Calculated properties

With PBE+D3, we obtain for orthorhombic perovskite magnesium metagermanate (uniaxially strained by -3% along [001]) an atomic volume of 9.5 Å³ per atom. Experimentally, unstrained MgGeO3 (C2/c) has a volume of 10.88 Å³/atom (293 K, diffraction).